DFT results

monoclinic Ni$_{3}$PtSi$_{4}$ (Pm, No. 6), -1.2% isotropic strain within the (010) plane by DFT-PBE → average DOS within approximately ±0.2 eV of the Fermi level 0.277 states/eV per atom, ΔE vs. the undeformed cell 2.117 meV/atom, mean in-plane stress σ$_{∥}$ (positive = tensile) -2.013 GPa
rock-salt silver monobromide (Fm-3m, No. 225) by DFT-PBEsol → polycrystalline shear modulus in the Voigt-Reuss-Hill approximation 10.59 GPa, VRH-averaged elastic modulus E 29.78 GPa, c$_{11}$ 78.25 GPa, c$_{12}$ 39.74 GPa, c$_{44}$ 6.94 GPa; vs measured: shear modulus = 9 GPa (rocksalt), Young's modulus = 25.3 GPa, C11 = 56 GPa (NaCl structure), C12 = 32.8 GPa (cubic, single crystal, 298 K), C44 = 7.2 GPa (300 K)
trigonal ordered Ga$_{0.5}$Al$_{0.5}$N (P3m1, No. 156) by PET-OMat-S (machine-learned potential) → E$_{form}$ -0.99 eV atom⁻¹
hexagonal Sn$_{3}$Ti$_{5}$ (P6$_{3}$/mcm, No. 193) by MACE-MPA-0 (machine-learned potential) → E$_{form}$ -0.35 eV atom⁻¹